Calculated properties

Ti3Pt2NiGe3 (space group Imm2) / r2SCAN+rVV10 / mean atomic volume: 17 Å3/atom
ZrMnZn4 (space group F-43m) / LDA / magnetic moment: 0.2 Bohr magnetons per atom
ordered Cs2SnBr0.5Cl1.5I2 (space group C2/m) / TM (remark: doubtful: it includes the strain energy of another functional's geometry) / formation energy per atom: -1.5 eV per atom
Mg3Y3PdGa2 (space group P31m), point defect Y_i^{×}, 27-atom supercell, referenced to the pure elements / PBEsol (remark: doubtful: a label or description may not fit the structure that was computed) / defect formation enthalpy ΔHf: 2.8 eV
ordered GaTe0.125Se0.625S0.25 (space group P3m1), point defect V_Se^{×} (site 5 of 5), 48-atom supercell, referenced to the pure elements / rVV10 / defect formation enthalpy ΔHf: 2.7 eV
SrCaAuAg, (110) film, about 8 Å thick / PBEsol / cell length a: 5.235 Å / lattice parameter b: 7.403 Å / average nearest-neighbor distance: 3.091 Å / vertical distance between the top and bottom atoms: 5.517 Å
Mg9LaSc2 (space group C2/m), point defect Zr_Sc, site fraction 1/6 / LDA / density of states within about 0.4 eV of the Fermi energy: 0.881 states/eV per atom
HfPt3S8 (space group C2/m), point defect Bi_Pt (site 2 of 2), site fraction 1/9 / r2SCAN+D3(BJ) / net spin magnetization integrated over the cell: 1 Bohr magnetons / maximum local spin moment: 0.131 Bohr magnetons
kesterite-type MgCu2SnSe4, point defect Pb_Sn, site fraction 1/4 / PBEsol / theoretical electronic gap between occupied and empty levels: 0.000 eV
Sr3InAlSi2 (space group Imm2) / PBEsol / formation energy per atom: -0.4 eV per atom
TaCuGe2 (space group P4/nmm) / PBEsol / density of states within about 0.4 eV of the Fermi energy: 0.263 states/eV per atom
SrV2P4O14 (space group P-1) / PBEsol / maximum local spin moment: 1.621 Bohr magnetons
nickel metasilicate (space group C2/c) / PET-OMat-S (machine-learned potential) / bulk modulus: 109 GPa
MgCdZnSe3 (space group P6_3mc) / LDA (remark: doubtful: it includes the strain energy of another functional's geometry) / formation energy per atom: -0.8 eV per atom
LiF2H (space group R-3m), point defect V_F^{×}, 32-atom supercell / LDA / net spin magnetization integrated over the cell: 1 Bohr magnetons / maximum local spin moment: 0.199 Bohr magnetons
(11-20) SrAlSiH surface (space group P3m1), 8.4 Å thick / HSEsol / ionisation energy: 4.3 eV
(110) Au5Zn2Ga2 surface (space group C2/m), 7.8 Å thick / r2SCAN (remark: doubtful: it includes the strain energy of another functional's geometry) / surface formation energy: 0.6 J m⁻²
ordered Hf0.75Zr0.25S1.75Se0.25 (space group Pm), point defect V_S^{×} (site 1 of 7), 24-atom supercell, referenced to the pure elements / r2SCAN+D3(BJ) / defect formation enthalpy ΔHf: 4.7 eV
(110) Mg2PdBi surface (space group P4/mmm), 4.6 Å thick / HSE06 / density of states within about 0.2 eV of the Fermi energy: 0.385 states/eV per atom
lithium hexafluorotitanate (space group P-31m), point defect V_Li^{×}, 27-atom supercell, referenced to the pure elements / r2SCAN+D3(BJ)-ATM / defect formation enthalpy ΔHf: 7.8 eV
Ca2OsInO6 (space group P2_1/c), point defect Ga_In, site fraction 1/4 / HSE06 (remark: not the ground state) / theoretical maximum bandgap in the neighbourhood of the Fermi energy: 2.035 eV / theoretical electronic gap between occupied and empty levels: 2.035 eV / net spin magnetization integrated over the cell: 12 Bohr magnetons / maximum local spin moment: 1.674 Bohr magnetons
CaY3 (space group P6_3/mmc) / r2SCAN+SOC / density of states within about 0.4 eV of the Fermi energy: 1.800 states/eV per atom
(10-10) ZrRuAl surface (space group P-62m), 21.0 Å thick / r2SCAN+SOC / density of states within about 0.2 eV of the Fermi energy: 0.645 states/eV per atom
MgLa2Zn4In3 (space group C222), point defect Ge_In (4-fold site), site fraction 1/9 / r2SCAN / cell length a: 6.335 Å / lattice parameter b: 6.326 Å / lattice constant c: 11.22 Å / ⟨dNN⟩ (dopant site, 4-fold coordination): 2.621 Å / volume change per atom: -1.373 %
ordered Sr4Te1.5Se1.5 (space group C2/m) / HSE06 (remark: doubtful: it includes the strain energy of another functional's geometry) / formation energy referenced to the R-3m phases of Sr4Te3 and Sr4Se3: 22.09 meV atom⁻¹
YSc4 (space group I4/m) / WC / density of states within about 0.2 eV of the Fermi energy: 1.933 states/eV per atom
CaLaAgSi3 (space group Fmmm), point defect Ga_Si (site 1 of 2), site fraction 1/12 / HSE06 / density of states within about 0.4 eV of the Fermi energy: 0.299 states/eV per atom
Pd6ZnIn5 (space group C2/m), point defect Ag_Pd (next to 7 In, 6 Pd and 1 Zn), site fraction 1/12 / HSE06 / density of states within about 0.4 eV of the Fermi energy: 0.255 states/eV per atom
Ba5Ga2Al3Sn (space group P-6m2) / HSE06 / density of states within about 0.4 eV of the Fermi energy: 0.344 states/eV per atom
WAlO4 (space group Cmmm), point defect In_W, site fraction 1/4 / PBEsol (remark: doubtful: a missing or small moment may come from starting with too little spin, or none) / density of states within about 0.4 eV of the Fermi energy: 0.127 states/eV per atom
W3Se2Te4 (space group P-6m2), point defect I_Se, site fraction 1/8 / LDA (remark: doubtful) / theoretical maximum bandgap in the neighbourhood of the Fermi energy: 0.378 eV
wolframite-type nickel molybdate / PBEsol (remark: not the ground state) / theoretical electronic gap between occupied and empty levels: 0.097 eV / theoretical maximum bandgap in the neighbourhood of the Fermi energy: 0.440 eV; vs experiment: band gap 1.7 eV (polycrystal, 295 K, optical reflectance edge)